Mg7Si4O14(OH)2 (C2) by RPBE -> incompressibility 115 GPa [measured: Mg1.75SiH0.5O4 (alloy, wadsleyite, Imma): bulk modulus = 153 GPa (single crystal, hydrous; K0' fixed at 4, single-crystal X-ray diffraction)]
vacancy-ordered double perovskite cesium hexaiodotellurate by vdW-DF2 -> formation energy -0.87 eV atom⁻¹
A15 niobium-germanium by OFR2 -> formation energy -0.31 eV atom⁻¹
gadolinium hexaboride (Pm-3m) by BEEF-vdW -> calculated band gap 0.00 eV
gamma-nickel(II) orthosilicate by PBE+U -> atomic volume 9.7 Å³ per atom [measured: volume = 9.30 Å³/atom (293 K, diffraction)]
3R-silver indium oxide, based on the r2SCAN crystal structure by DD-r2SCANH with spin-orbit coupling -> calculated minimum direct band gap 3.09 eV [measured: smallest direct gap = 3.0 eV (3-layer polytype, powder, diffuse reflectance)]
tetragonal rutile stannic oxide, based on the r2SCAN crystal structure by HSE06 with spin-orbit coupling -> calculated band gap 2.85 eV [measured: band gap = 3.6 eV (300 K, optical)]
iron phosphorus trisulfide (C2/m), using the r2SCAN-rVV10 relaxed structure by HISS -> calculated minimum direct band gap 3.44 eV